DFT results

Calculations on HfV2TaN4 [P3m1] with PET-OMAD-S (machine-learned potential) yield an average volume per atom of 9.6 Å³/atom.
Calculations on spinel cadmium aluminate with RPBE yield an average volume per atom of 11.1 Å³/atom.
With PW91, we obtain for sodium copper bromide (Na3CuBr4) [P-43m, no. 215] an average volume per atom of 31.6 Å³/atom.
With PBE, we obtain for NbMoV2S8 [Pmmm] an average volume per atom of 18.6 Å³/atom.
With MACE-MPA-0 (machine-learned potential), we obtain for ordered Mg3Sb1.5As0.5 [R-3m, no. 166] an average volume per atom of 28.4 Å³/atom.
Calculations on elpasolite cesium lithium yttrium chloride [Fm-3m, no. 225] with r2SCAN yield an average volume per atom of 28.9 Å³/atom. As measured, Cs2LiYCl6 (Fm-3m) has a volume of 28.82 Å³/atom (diffraction).
Calculations on ordered Ga1.5Al0.5O3 [R3, no. 146] (+0.8% biaxial strain parallel to (0001)) with PBEsol yield an average volume per atom of 9.5 Å³/atom.
Calculations on PbGeSi14 [P-42m, no. 111] (+1.6% uniaxial deformation along [001]) with GFN1-xTB (tight binding) yield an average volume per atom of 23.3 Å³/atom.
With RPBE, we obtain for lanthanum scandate (LaScO3) [P3m1, no. 156] an average volume per atom of 14.7 Å³/atom. Experimentally, LaScO3 (Pnma) has a volume of 13.31 Å³/atom (diffraction).
Calculations on ordered Sc2Se0.5Te2.5 [Cm, no. 8] with rVV10 yield an average volume per atom of 29.4 Å³/atom.
Calculations on cubic potassium hexabromoosmate(IV) with LDA yield an average volume per atom of 27.3 Å³/atom. When it is measured, the volume is 30.35 Å³/atom (diffraction).
With PET-OMAD-S (machine-learned potential), we obtain for ordered Sn0.5Ge0.5 [F-43m, no. 216] an average volume per atom of 28.5 Å³/atom.
With PET-OMAD-S (machine-learned potential), we obtain for hafnium molybdenum nitride (HfMoN2) [P-3m1, no. 164] (+0.75% uniaxial deformation along [1-100]) an average volume per atom of 10.8 Å³/atom.
With GFN1-xTB (tight binding), we obtain for ordered Sn0.25Si0.75 [R-3m, no. 166] an average volume per atom of 25.2 Å³/atom.
With LDA, we obtain for aluminium sulphide (Al2S3) [P61, no. 169] (at 2 GPa) an average volume per atom of 19.3 Å³/atom.
With r2SCAN, we obtain for gallium indium oxide (GaInO3) [P63/mmc, no. 194] an average volume per atom of 11.7 Å³/atom. Experimentally, it has a volume of 11.42 Å³/atom (diffraction).